Computed values

Crystal; Symmetry; Case; Method; Remark; Result; measured
(001)-oriented TiGeSi surface; C2/c, no. 15; film 10.8 angstroms in thickness; PW91; doubtful: it includes the strain energy of another functional's geometry; surface formation energy 1.59 J/m²; -
(010)-oriented MoPt2-type VPt2 surface; -; film 5.7 angstroms in thickness; PBE; -; surface formation energy 2.68 J/m²; -
SiGe7; P3m1; As substituting for Si, 1 in 4; PBEsol; -; ΔE_sub 0.28 eV; -
CoNiGeSi3; R3m, no. 160; Al_Ni, 1 in every 4 substituted; r2SCAN; -; DOS within ~0.4 eV of E_F 0.295 states/eV per atom; -
YScInN3; Pmmm, no. 47; -; LDA; -; average electron effective mass 0.26 m_e; -
Fe2NiC; Cc, no. 9; -; r2SCAN; -; "DOS within ~0.4 eV of E_F 0.646 states/eV per atom; spin polarization ratio near the Fermi energy -53.33 %; maximum site-projected spin moment 2.158 μB"; -
In2GaAlAs4; P-42m, no. 111; neutral Vac_In, 32 atoms per supercell, pure elements as reference; LDA; doubtful: it includes the strain energy of another functional's geometry; formation energy 3.82 eV; -
Fe2AlB2; Cmmm, no. 65; -; PBEsol; -; "DOS within ~0.2 eV of E_F 0.507 states/eV per atom; spin polarization ratio near the Fermi energy -10.55 %; maximum site-projected spin moment 1.208 μB"; ordered moment 1.22 μB (for Fe, 5 K, SQUID saturation magnetization per Fe atom)